| compound | symmetry | system | method | calculated E_g [eV] | expt. |
|---|---|---|---|---|---|
| As3Ga4P | P3m1 | - | DFT (PBEsol) | 0.4 | As3Ga4P (alloy, F-43m): band gap 1.72 eV (film, photoluminescence) |
| PdSSe | Pca2_1 | (001) biaxial strain, ε = +1.6% | HSEsol | 0.0 | unstrained PdSSe (PdS2 type): band gap 0.65 eV |
| Mg2SnSiO6 | R3 | - | DFT (PBE) | 3.4 | - |
| cubic GeTe | Fm-3m | - | HSE06 hybrid DFT | 0.5 | GeTe (R3m): optical gap 0.8 eV (crystalline, approximate absorption edge, probably Burstein-shifted above the true gap) |
| MoN2Zr | Pmm2 | - | DFT-LDA | 0.0 | - |
| chalcopyrite CuGaTe2 | - | (001) biaxial strain, ε = +1.6% | PBE0 | 1.6 | unstrained CuGaTe2 (chalcopyrite, I-42d): band gap 1.24 eV |
| InLi | Pm-3m | fixed RhIn cell | DFT (PBE) | 0.0 | - |
| 6R-PbI2 | R-3m | - | DFT (PBE) | 2.2 | PbI2 (P-3m1): band gap 2.32 eV (298 K, direct) |